Calculated properties

Ti3ZrF8 in R3m, #160 by rVV10 -> hole mass (harmonic mean over directions) 1.525 m_e, shear modulus (Hill average) 35.83 GPa, Young's modulus (Hill average) 88.82 GPa, elastic constant C11 226.6 GPa, elastic constant C12 45.56 GPa, elastic constant C13 16.49 GPa
MgO in Fm-3m, +2% uniaxial strain along [001], other dimensions held by LAK -> computed smallest direct gap 5.703 eV; vs measured: unstrained MgO (rock-salt, Fm-3m): band gap = 8.0 eV (approximate value)
VTiSi2 in Immm, #71 by HSE12+SOC -> computed band gap 0.0 eV
CaWO4 in I41/a, +1.5% uniaxial strain along [001] by HSE06 -> mean transverse strain -0.324 %
orthorhombic tridymite (SiO2) in C222_1, #20, at 4.5 GPa by RS-DDH -> computed smallest direct gap 10.24 eV; vs measured: SiO2 (P42/mnm) at ambient pressure: optical gap = 8.75 eV (single crystal, 290 K, optical absorption threshold)
BaPtZn2Sn in I4mm by GGA-PBEsol -> formation energy -0.5 eV per atom
GaW2 in I4/mcm, #140 by r²SCAN -> lowest optical phonon at the zone centre (negative if imaginary) 91.10 cm⁻¹
Zn2SiO4 in I-42m by HSE06 -> electron effective mass 0.38 electron masses
Cu2SrS2 in P-3m1, #164 by HSE06 -> formation energy -1.1 eV per atom
Sc2YS3 in P-3m1, #164 by PET-OMat-S (machine-learned potential) -> elastic constant C44 68.46 GPa, Poisson's ratio (Hill average) 0.325, longitudinal speed of sound in a polycrystal 6.035 km/s, transverse speed of sound in a polycrystal 3.073 km/s, elastic Debye temperature 384.9 K
HgK2Se in Fm-3m, #225 by vdW-DF -> shear modulus (Hill average) 11.19 GPa, Young's modulus (Hill average) 29.35 GPa, elastic constant C11 36.19 GPa, elastic constant C12 20.79 GPa, elastic constant C44 14.38 GPa
PbCuAg2Te4 in I-42m, #121 by GGA-PBEsol -> density of states within about 0.2 eV of the Fermi level 0.518 states/eV per atom, shear modulus (Hill average) 10.71 GPa, Young's modulus (Hill average) 29.93 GPa, elastic constant C11 57.11 GPa, elastic constant C12 43.32 GPa, elastic constant C13 45.29 GPa